Computed values

Compound & Symmetry & System & Functional & Remark & Calculated band gap [eV] & experimental value \\
\hline
HgSrN & P4$_2$/mmc, no. 131 & - & DFT-PBEsol & - & 0.00 & - \\
ordered Sn$_{1.5}$Ge$_{1.5}$N$_4$ & P$\bar{6}$, no. 174 & (0001) in-plane biaxial strain of +1% & HSE06@PBE & - & 1.58 & - \\
calcium nitride hydride & P$\bar{3}$m1, no. 164 & - & GW (G0W0 from PBE) & - & 2.61 & - \\
ordered W$_{0.25}$Mo$_{0.75}$N & P6$_3$mc, no. 186 & (0001) in-plane biaxial strain of +2% & WC & - & 0.00 & - \\
TaW3Ge2Si6 & Cm & - & DFT-PBE & - & 0.00 & - \\
Cs$_2$MnCl$_6$ & Fm$\bar{3}$m, no. 225 & - & DFT (LDA) & - & 1.44 & - \\
titanium disulfide & Fm$\bar{3}$m, no. 225 & under 4 GPa & DFT-PBEsol & - & 0.00 & TiS2 (1T, P-3m1) at ambient pressure: band gap = 0.17 eV \\
wurtzite indium phosphide & - & - & DFT-HSE06 & - & 1.08 & InP (P63mc): band gap = 1.42 eV (nanostructure, 300 K, photoluminescence) \\
Y$_2$AsPS$_8$ & I$\bar{4}$m2, no. 119 & - & HSE06@PBE & - & 1.24 & - \\
ordered W$_2$Ga$_{0.5}$Al$_{0.5}$C & P$\bar{6}$m2, no. 187 & under uniaxial strain of +1% in the [0001] direction, other dimensions fixed & DFT (LDA) & - & 0.00 & - \\
LaBiSc2O6 & I-42m, tetragonal & - & DFT-r2SCAN & - & 2.53 & - \\
ordered ZnS$_{0.6}$Se$_{0.2}$Te$_{0.2}$ & C222, no. 21 & - & PBE0 & - & 3.11 & - \\
MnFe2Ni & P4/mmm & +1% uniaxial strain along [001] & DFT (LDA) & doubtful & 0.00 & - \\
TiSSe & - & ultrathin sheet & DFT (LDA) & - & 0.33 & - \\
CaCu$_3$Zn$_2$ & Cmmm, no. 65 & (010) in-plane biaxial strain of -3% & DFT-PBE & - & 0.00 & - \\
calcite (calcium carbonate) & - & +1.6% biaxial strain in (0001), no Poisson relaxation & DFT-r2SCAN & - & 5.70 & - \\
anatase (titanium dioxide) & - & - & GW (G0W0 from PBEsol) & - & 3.68 & band gap = 3.2 eV (anatase) \\
calcium magnesium nitride & P$\bar{3}$m1, no. 164 & - & GW (G0W0 from PBE) & - & 2.97 & band gap = 3.2 eV (trigonal P-3m1, powder, 300 K, diffuse reflectance) \\
half-Heusler NiZnSb & - & constrained to the NiMnSb lattice & DFT-PBEsol & - & 0.00 & - \\
cubic barium zirconate & Pm$\bar{3}$m, no. 221 & -2.4% axial strain in the [111] direction & GW (G0W0 from PBEsol) & - & 4.59 & unstrained BaZrO3 (cubic perovskite, Pm-3m): band gap = 5.3 eV \\
ZrSSe & P3m1, no. 156 & - & GFN1-xTB (tight binding) & doubtful: it relaxed to a cell whose proportions differ from the given one's by over 8% & 0.27 & ZrSSe (P-3m1): band gap = 1.46 eV (single crystal, n-type, approximate) \\
zinc silicon nitride & R3m, no. 160 & - & PBE0@PBE & - & 2.72 & - \\
chromium phosphide & P6$_3$/mmc, no. 194 & constrained to the CrAs lattice & DFT-PBE & - & 0.00 & - \\
ordered PbZr$_{0.5}$Ti$_{0.5}$O$_3$ & Pmm2, no. 25 & (010) in-plane biaxial strain of +0.75% & PBE0 & - & 4.10 & - \\